Computed values

Within PBEsol, trigonal ordered Mg0.5Zn0.5O (No. 156) (pressurized to 2.5 GPa) (remark: without LO-TO splitting) is found to have a top zone-centre optical mode of 553 cm⁻¹.

γ-indium monoselenide was studied in rVV10 (remark: without LO-TO splitting), where its top zone-centre optical mode equals 211 cm⁻¹. As measured, it has a highest zone-centre phonon of 227 cm⁻¹ (gamma (layered), Raman).

tetragonal NiAgCu2 (No. 123) was studied in EAM (force field) (remark: without LO-TO splitting), where its top zone-centre optical mode equals 236 cm⁻¹.

trigonal ordered ZnS0.25Se0.25Te0.5 (No. 156) was studied in MACE-MPA-0 (machine-learned potential) (remark: without LO-TO splitting), where its top zone-centre optical mode equals 276 cm⁻¹.

Within PBE, LiBGeO4 (I-4) (remark: without LO-TO splitting) is found to have a top zone-centre optical mode of 890 cm⁻¹.

titanium dioxide (anatase) (uniaxial ε_[110] = +1%, ε⊥ = 0) was studied in PBE (remark: without LO-TO splitting), where its top zone-centre optical mode equals 592 cm⁻¹. Measurements on unstrained TiO2 (anatase, I41/amd) find a highest zone-centre phonon of 639 cm⁻¹ (powder, Raman).

Within PBEsol, GaAlNP (P3m1) (-3% uniaxial strain along [11-20]) (remark: without LO-TO splitting) is found to have a top zone-centre optical mode of 662 cm⁻¹.

Cu2ZnPbS4 (I-4) was studied in PET-OMat-S (machine-learned potential) (remark: without LO-TO splitting), where its top zone-centre optical mode equals 283 cm⁻¹.

Within MACE-MPA-0 (machine-learned potential), MoAg (Pm-3m) (remark: without LO-TO splitting) is found to have a top zone-centre optical mode of 175 cm⁻¹.

trigonal HgCd2S2Se (No. 156) was studied in PET-OMat-S (machine-learned potential) (remark: without LO-TO splitting), where its top zone-centre optical mode equals 265 cm⁻¹.

Within PBEsol, monoclinic YGaAl2N4 (No. 8) (at the lattice parameters of InGaAl2N4) (remark: without LO-TO splitting) is found to have a top zone-centre optical mode of 758 cm⁻¹.

Within GFN1-xTB (tight binding), wurtzite Si0.5Ge0.5 (No. 186) (+2.4% isotropic strain within the (11-20) plane) (remark: without LO-TO splitting) is found to have a top zone-centre optical mode of 321 cm⁻¹. When Si0.5Ge0.5 (diamond-type random alloy, Fd-3m) is measured, the highest zone-centre phonon is 490 cm⁻¹ (film, 300 K, Raman scattering).